Simulation summary

Formula  Space group  Case  Functional  Remark  Result  experiment
VMg7  Fm-3m  -  MACE-MPA-0 (machine-learned potential)  not the ground state  formation energy 0.2 eV/atom  -
GaInSc2O6  P-6m2  -  GGA-PBEsol  -  electron effective mass 0.39 m_e  -
PtZrSi  F-43m  -  PET-OMat-S (machine-learned potential)  -  volume 19 Å³/atom  PtZrSi (Pnma): volume 16.17 Å³/atom (295 K, diffraction)
Zr2TaBa3O9  P4/mmm  -  GGA-PBE  -  density 6.864 g/cm³; mean distance to the nearest neighbour 2.257 Å; lattice constant a 4.197 Å; lattice constant c 12.63 Å; mean distance from the Zr site to its 6 nearest neighbours 2.114 Å  -
SnO2  P6_222  -  HSE06@PBE  -  calculated band gap 3.7 eV  SnO2 (P42/mnm): band gap 3.6 eV (n-type)
Sn2Ni9Sb  I4/mmm  -  GGA-PBE  -  volume 13 Å³/atom  -
PbSb2O6  P-31m  +2.4% biaxial strain in the (10-10) plane, other dimensions held  r2SCAN meta-GGA  -  static dielectric constant 24  -
MgAl2S4  Fd-3m  -  PBE0@PBE  -  calculated smallest direct gap 4.204 eV  MgAl2S4 (Pnma): band gap 4.14 eV (single crystal, 300 K, optical energy gap)
Mg2CuZnO4  P4/mmm  -  MACE-MPA-0 (machine-learned potential)  -  volume 10 Å³/atom  -
Cu3AsSe2S2  Cmm2  -  GGA-PBE  -  density of states within about 0.2 eV of the Fermi level 0.298 states/eV per atom  -
ZnPbCs2Br6  P4/mmm  -  GGA-PBE  -  calculated smallest direct gap 2.043 eV  -
ZrSSe  P3m1  -  rev-vdW-DF2  -  volume 24 Å³/atom  -
Sn3CO8  C2  -  GGA-PBEsol  -  volume 12 Å³/atom  -
SnSiO4  P2_12_12  -  rigid-ion Morse (force field)  without LO-TO splitting  highest zone-center phonon 908 cm-1  -
GaCuSe2  P3m1  -  SevenNet-l3i5 (machine-learned potential)  -  formation energy -0.4 eV/atom  GaCuSe2 (I-42d): formation enthalpy -0.8203 eV/atom
Al8Ni2PtRu  C2  +1.12% shear strain between [010] and [100]  GGA-PBE  -  mean distance to the nearest neighbour 2.531 Å; shortest distance from Ru to its first shell of neighbours 2.517 Å; longest distance from Ru to its first shell of neighbours 2.610 Å  -
ZnHgFeCr  P4mm  at 6 GPa  RPBE  not the ground state; doubtful: it relaxed to a cell whose proportions differ from the given one's by over 8%  volume 15 Å³/atom  -
orthorhombic IrSi  -  at 7.5 GPa  r2SCAN meta-GGA  -  calculated band gap 0.0 eV  -
Sn3SiO8  R-3  +1% uniaxial strain along [11-20]  r2SCAN meta-GGA  -  energy relative to the unstrained cell 1.015 meV/atom; uniaxial stress, positive in tension 3.462 GPa  -
hexagonal close-packed Al  -  -0.8% biaxial strain in the (0001) plane  MEAM (force field)  without LO-TO splitting  highest zone-center phonon 294 cm-1  -
AlGaSc2O6  P-6m2  at 8 GPa  GLLB-SC  -  hole mass (harmonic mean over directions) 1.333 m_e  -
TaGe2  P6222  +1.5% biaxial strain in the (0001) plane  MS2  -  density of states within about 0.2 eV of the Fermi level 0.371 states/eV per atom  -
Ag3Li3SbAs  P3m1  -  MACE-MPA-0 (machine-learned potential)  -  formation energy -0.3 eV/atom  -
BaSi6N8  Imm2  +1.8% shear strain between [001] and [010]  MACE-MPA-0 (machine-learned potential)  -  energy relative to the unstrained cell 0.920 meV/atom; shear stress 1.333 GPa  -
delta-HfN  -  -  revTPSS  -  density of states within about 0.2 eV of the Fermi level 0.303 states/eV per atom; mean Fermi velocity 10.92 10⁵ m/s  -
NiMg12GeSi4  P-62m  -  GGA-PBE  -  lattice constant a 7.256 Å; lattice constant c 7.608 Å  -
Sn5S2Se3  Immm  at 0.5 GPa  GGA-PBEsol  -  lattice constant a 4.133 Å; lattice constant b 5.852 Å; lattice constant c 20.64 Å; density 5.953 g/cm³; mean distance to the nearest neighbour 2.900 Å; mean distance from the Sn site to its 6 nearest neighbours 2.923 Å  -
cubic HfO2  Fm-3m  -  DFT-LDA  -  volume 10 Å³/atom  volume 11.15 Å³/atom (diffraction)
IrRuGeSi  P4mm  -  DFT-LDA  -  density of states within about 0.2 eV of the Fermi level 0.477 states/eV per atom; mean Fermi velocity 4.948 10⁵ m/s  -
Co3CsF10  Pma2  -  PBE+U  -  volume 13 Å³/atom  -
SnGeSSe  Pmc2_1  -  DFT-LDA  -  volume 22 Å³/atom  -
SnSi3  Fmm2  +1% uniaxial strain along [001]  GFN1-xTB (tight binding)  without LO-TO splitting  highest zone-center phonon 472 cm-1  -